rock-salt CaSe in Fm-3m; PBEsol; unit-cell parameter a: 5.876 Å; mass density: 3.898 g/cm^3; mean NN distance: 2.938 Å; shortest Ca–neighbor distance in the first coordination shell: 2.938 Å; longest center-to-vertex distance in the Ca coordination polyhedron: 2.938 Å [experiment: a = 5.91 Å (host lattice for dilute Eu2+ doping), density 3.82 g/cm³]
aluminum, +2% uniaxial strain along [001], other dimensions held; r²SCAN; basal-plane resistivity scaling figure of merit (ρ_0λ): 5.458 10⁻¹⁶ Ω m²; c-axis resistivity–mean free path product: 5.170 10⁻¹⁶ Ω m²; strain energy E_s: 3.091 meV/atom; σ (uniaxial, tension positive): 2.698 GPa
delafossite CuAlO2 in R-3m; PBEsol (remark: without LO-TO splitting); highest Γ-point phonon frequency: 754 cm^-1 [experiment: highest zone-centre phonon 767 cm⁻¹ (delafossite, powder, Raman spectroscopy)]
CsBi in P4/mmm; PBEsol (remark: without LO-TO splitting); highest Γ-point phonon frequency: 90 cm^-1
tetragonal ruthenium dioxide in #136; PBEsol; bulk modulus B: 285 GPa [experiment: bulk modulus 270 GPa]
trigonal ScInN2 in #156, -1% biaxial strain in the (0001) plane; PBE; calculated minimum direct band gap: 1.395 eV
cubic lithium oxide in #225; PBEsol (remark: doubtful); average κ_L at 300 K: 21.25 W/mK; mean κ_lat of the monoisotopic crystal at T = 300 K: 21.97 W/mK
B1 hafnium nitride; PBEsol; maximum zone-centre vibrational frequency of the computational cell: 515.1 cm^-1; Poisson's ratio (Voigt–Reuss–Hill average): 0.254; polycrystalline longitudinal sound velocity: 6.090 km/s; speed of sound (shear waves, polycrystal): 3.495 km/s; Θ_D (elastic): 514.9 K [experiment: Poisson's ratio 0.25 (cubic), Debye temperature 291 K (NaCl type, 298 K, diffraction, X-ray Debye-Waller factors)]
rhombohedral AlBN2 in #160; PET-OMAD-S (machine-learned potential); volume: 8.2 Å^3/atom
alpha-LiAlO2 in R-3m, +0.8% biaxial strain in the (11-20) plane; r²SCAN; calculated E_g: 7.35 eV
half-Heusler HfPtGe, +2.4% uniaxial strain along [001], other dimensions held; PBEsol (remark: doubtful); average electron effective mass: 0.26 m₀
AlB2-type scandium diboride, at 5 GPa; PBEsol; volume: 9.6 Å^3/atom [experiment: ScB2 (P6/mmm) at ambient pressure: volume 10.08 Å³/atom (diffraction)]
half-Heusler hafnium nickel tin, +3.6% biaxial strain in the (001) plane; TASK; calculated minimum direct band gap: 1.541 eV
cubic CuZnN in #216; WC; calculated E_g: 0.00 eV
GaBP2 in P-4m2, +2% biaxial strain in the (001) plane; PBEsol; unit-cell parameter a: 3.542 Å; c-axis lattice parameter: 5.068 Å; mass density: 3.721 g/cm^3; mean NN distance: 2.125 Å; shortest B–neighbor distance in the first coordination shell: 2.065 Å; longest center-to-vertex distance in the B coordination polyhedron: 2.065 Å
baddeleyite titanium dioxide; PBEsol; bulk modulus B: 198 GPa [experiment: bulk modulus 304 GPa (powder, X-ray diffraction at 15-42 GPa)]
rock salt scandium arsenide in #225, -2.4% biaxial strain in the (001) plane; r²SCAN (remark: without LO-TO splitting); highest Γ-point phonon frequency: 272 cm^-1
Heusler ScCu2Al; PBEsol; bulk modulus B: 118 GPa
cubic ScAgSn in #216; LDA; average DOS within approximately ±0.2 eV of the Fermi level: 0.132 states/eV per atom
hexagonal close-packed rhenium; PBEsol; average DOS within approximately ±0.2 eV of the Fermi level: 0.780 states/eV per atom; average band velocity magnitude at E_F: 5.165 10⁵ m/s
orthorhombic WTiCSi in #25; r²SCAN; average DOS within approximately ±0.2 eV of the Fermi level: 0.699 states/eV per atom; average band velocity magnitude at E_F: 2.730 10⁵ m/s; Drude plasma energy ħω_p averaged over directions: 3.772 eV; directionally averaged resistivity–mean free path product: 11.97 10⁻¹⁶ Ω m²
tetragonal SnGeO4 in #88; rigid-ion Morse (force field); volume: 10.9 Å^3/atom
NaCl-type potassium bromide; PBEsol (remark: without LO-TO splitting); highest Γ-point phonon frequency: 112 cm^-1 [experiment: KBr (Fm-3m): highest zone-centre phonon 115 cm⁻¹ (film, far-infrared transmission)]
α-magnesium hydride, at 2.5 GPa; PW91; volume: 9.7 Å^3/atom [experiment: MgH2 (P42/mnm) at ambient pressure: volume 10.27 Å³/atom (diffraction)]
tetragonal TlMgBi in #129, on the lattice of KMgBi; PBE; calculated E_g: 0.00 eV
tetragonal Zn2SeTe in #115, -3.6% biaxial strain in the (001) plane; PBE; volume: 25.5 Å^3/atom
nickeline (NiAs) in P63/mmc; r²SCAN (remark: doubtful); average band velocity magnitude at E_F: 5.952 10⁵ m/s
tetragonal YRu2Si2 in #139; PET-OMAD-S (machine-learned potential); E_f: -0.94 eV per atom
aluminum antimonide, +1.5% uniaxial strain along [110]; HSEsol; calculated minimum direct band gap: 2.209 eV [experiment: unstrained AlSb (F-43m): smallest direct gap 2.3 eV]
trigonal CaGaSiH in #156, +3% biaxial strain in the (0001) plane, other dimensions held; PBEsol (remark: doubtful); mean in-plane stress σ_∥ (positive = tensile): 5.411 GPa
cubic boron nitride in #216; GLLB-SC; average electron effective mass: 0.39 m₀
Li2CN2 in I4/mmm, at 6 GPa; PBEsol; unit-cell parameter a: 3.473 Å; c-axis lattice parameter: 8.687 Å; mass density: 1.708 g/cm^3; mean NN distance: 1.527 Å; shortest N–neighbor distance in the first coordination shell: 1.228 Å; longest center-to-vertex distance in the N coordination polyhedron: 1.228 Å [experiment: Li2CN2 (I4/mmm) at ambient pressure: a = 3.687, c = 8.668 Å (diffraction); Li2CN2 (tetragonal, I4/mmm) at ambient pressure: density 1.51 g/cm³]